Computed values

## CaCuSeF (space group No. 129)
r2SCAN+rVV10 results
incompressibility: 78 GPa

## Fe2AlB2 MAB phase
DFT (r2SCAN) results
incompressibility: 231 GPa
observed: bulk modulus = 162.4 GPa (298 K, mechanical resonance)

## Sm2Be2GeO7 (space group No. 113)
r2SCAN+rVV10 results
incompressibility: 167 GPa

## Ta2NiRh5 (space group No. 55)
DFT (r2SCAN) results
incompressibility: 276 GPa

## Ba8In2Ga (space group No. 12)
DFT (r2SCAN) results
incompressibility: 15 GPa

## Ag8Au3 (space group No. 12)
DFT (r2SCAN) results
incompressibility: 116 GPa

## K2Zn3SnP4 (space group No. 8)
r2SCAN+rVV10 results
incompressibility: 49 GPa

## KCO2N5 (space group No. 14)
DFT (r2SCAN) results
incompressibility: 15 GPa

## cubic perovskite thallium manganese fluoride
DFT (r2SCAN) results
incompressibility: 76 GPa

## La3AlSi2 (space group Pnma)
r2SCAN+rVV10 results
incompressibility: 53 GPa

## Er2GaSe (space group No. 63)
r2SCAN+rVV10 results
incompressibility: 86 GPa

## Li2BaMg2Si2 (space group No. 166)
r2SCAN+rVV10 results
incompressibility: 43 GPa